Q: What does DFT-HSE06 give for Ba4InNbO8 [Cmmm]?
A: The calculated lowest direct bandgap is 4.74 eV and the calculated energy gap including spin-orbit interaction is 4.60 eV.

Q: What does DFT-HSE06 give for C4H15NO12Si5 [P2_1]?
A: The calculated lowest direct bandgap is 7.34 eV and the calculated energy gap including spin-orbit interaction is 7.33 eV.

Task: estimate the r²SCAN+rVV10 result for KAgUTe3 [Cmcm].
Answer: calculated lowest direct bandgap 0.54 eV and calculated energy gap including spin-orbit interaction 0.41 eV

Q: What does DFT-HSE06 give for RbGeIO6 [P312]?
A: The calculated lowest direct bandgap is 4.72 eV, the calculated energy gap including spin-orbit interaction is 4.62 eV and the calculated minimum direct band gap with spin-orbit coupling is 4.72 eV.

Q: What does DFT-HSE06 give for Eu2(C2O4)(HPO3)2·4H2O [P-1]?
A: The calculated lowest direct bandgap is 3.29 eV.

Task: estimate the DFT-HSE06 result for KF3 [P2_12_12_1].
Answer: calculated lowest direct bandgap 4.36 eV and calculated energy gap including spin-orbit interaction 4.36 eV

Q: What does DFT-HSE06 give for Na2SrWF8 [Pmmm]?
A: The calculated lowest direct bandgap is 3.12 eV.

Task: estimate the DFT-HSE06 result for C8H4N4O2Pb [C222_1].
Answer: calculated lowest direct bandgap 4.62 eV, calculated energy gap including spin-orbit interaction 4.54 eV and calculated minimum direct band gap with spin-orbit coupling 4.59 eV

Q: What does DFT-HSE06 give for CsIn2PuI6 [P1]?
A: The calculated lowest direct bandgap is 1.89 eV.

Task: estimate the GW (G0W0@r²SCAN) result for YNbCo2Sb2 [Pmn2_1].
Answer: calculated lowest direct bandgap 1.18 eV, renormalisation factor Z at the valence-band maximum 0.69, quasiparticle weight at the conduction band minimum 0.70, calculated energy gap including spin-orbit interaction 1.06 eV and calculated minimum direct band gap with spin-orbit coupling 1.18 eV

Task: estimate the DFT-HSE06 result for Cs2KMoBr6 [Fm-3m].
Answer: calculated lowest direct bandgap 3.46 eV

Task: estimate the DFT-HSE06 result for Sn2GeSi [I-42d].
Answer: calculated lowest direct bandgap 0.59 eV, calculated energy gap including spin-orbit interaction 0.46 eV and calculated minimum direct band gap with spin-orbit coupling 0.46 eV

Q: What does DFT-HSE06 give for C14H14CoN8O2 [P2_1/c]?
A: The calculated lowest direct bandgap is 2.65 eV.

Q: What does DFT-HSE06 give for C15H16N2O2 [P-1]?
A: The calculated lowest direct bandgap is 3.97 eV and the calculated energy gap including spin-orbit interaction is 3.97 eV.

Experiment gives ZnInGaO4 (R-3m) a band gap of 3.27 eV (powder, optical gap) and a band gap of 3.5 eV (single crystal).
Q: What does DFT-HSE06 give for ZnInGaO4 [R3m]?
A: The calculated lowest direct bandgap is 3.02 eV and the calculated energy gap including spin-orbit interaction is 3.00 eV.

Q: What does DFT-r2SCAN give for Rb2Hg2IrO6 [P-1]?
A: The calculated lowest direct bandgap is 0.83 eV and the calculated energy gap including spin-orbit interaction is 0.72 eV.

Q: What does DFT-HSE06 give for Ba4Bi2S [C2/m]?
A: The calculated lowest direct bandgap is 0.87 eV, the calculated energy gap including spin-orbit interaction is 0.44 eV and the calculated minimum direct band gap with spin-orbit coupling is 0.44 eV.

Q: What does DFT-HSE06 give for FeSCl7 [P2_1/c]?
A: The calculated lowest direct bandgap is 3.64 eV.

Q: What does DFT-HSE06 give for Na3Tl3CrBr8 [C2/m]?
A: The calculated lowest direct bandgap is 2.89 eV and the calculated energy gap including spin-orbit interaction is 2.79 eV.

Task: estimate the DFT-r2SCAN result for YNbIr2Sb2 [Pmn2_1].
Answer: calculated lowest direct bandgap 1.24 eV and calculated energy gap including spin-orbit interaction 0.69 eV

Task: estimate the DFT-HSE06 result for Ag2TiF6 [P4_2/mnm].
Answer: calculated lowest direct bandgap 4.22 eV and calculated energy gap including spin-orbit interaction 4.15 eV

Task: estimate the GW (G0W0@r²SCAN) result for chalcopyrite BeSnP2.
Answer: calculated lowest direct bandgap 1.91 eV, renormalisation factor Z at the valence-band maximum 0.77, quasiparticle weight at the conduction band minimum 0.79, calculated energy gap including spin-orbit interaction 1.79 eV and calculated minimum direct band gap with spin-orbit coupling 1.88 eV

Q: What does DFT-r2SCAN give for AgCuZrS3 [Cmcm]?
A: The calculated lowest direct bandgap is 0.79 eV.

Q: What does DFT-HSE06 give for C9H18B10 [P-1]?
A: The calculated lowest direct bandgap is 4.51 eV and the calculated energy gap including spin-orbit interaction is 4.49 eV.